[PBE] B2 BrRb (remark: without LO-TO splitting): highest optical phonon frequency at Γ = 62 cm-1; vs experimental value: BrRb (Fm-3m): highest zone-centre phonon 88 cm⁻¹ (film, far-infrared transmission)
[PET-OMat-S (machine-learned potential)] Hf2MoN3 (#71): lowest optical-branch frequency at the BZ center (negative for an imaginary mode) = -133.5 cm-1
[PBE] Ag (Fm-3m): B_0 = 93 GPa; vs experimental value: bulk modulus 101.2 GPa (single crystal, from literature single-crystal elastic constants)
[PET-OMAD-S (machine-learned potential)] In2N5Sc3 (#139) (remark: without LO-TO splitting): highest optical phonon frequency at Γ = 605 cm-1
[r²SCAN] TiSiC2 (R3m), +2% biaxial strain in the (0001) plane (remark: without LO-TO splitting): highest optical phonon frequency at Γ = 755 cm-1
[PBEsol] AlMoN2 (#164), 3 GPa: a-axis lattice constant = 2.814 Å, c-axis length = 5.258 Å, D_calc = 6.954 g/cm³, mean distance to the closest neighbouring atom = 2.047 Å, shortest Mo nearest-neighbour distance = 2.184 Å, distance from Mo to its farthest first-shell neighbor = 2.184 Å
[r²SCAN] MgO6Sr2W (#87), under biaxial strain of -1% in the (001) plane: theoretical direct band gap = 3.524 eV; vs experimental value: unstrained MgO6Sr2W (I4/m): optical gap 3.6 eV (onset of absorption, approximate)
[SevenNet-0 (machine-learned potential)] AsPRb2V (#71): formation energy per atom = -0.06 eV atom⁻¹
[PBEsol] AlGaO3 (R3c), -2% biaxial strain in the (11-20) plane: lowest optical-branch frequency at the BZ center (negative for an imaginary mode) = 195.6 cm-1, direction-averaged optical dielectric constant = 3.762, zero-frequency electronic refractive index (directional average) = 1.940
[revPBE] FeMnO6P2 (#160): net magnetic moment μ = 0.10 μB per atom
[PET-OMat-S (machine-learned potential)] CrLi2Te2 (#115): B_0 = 22 GPa
[vdW-DF-cx] RuSi2 (#225): theoretical E_g = 0.00 eV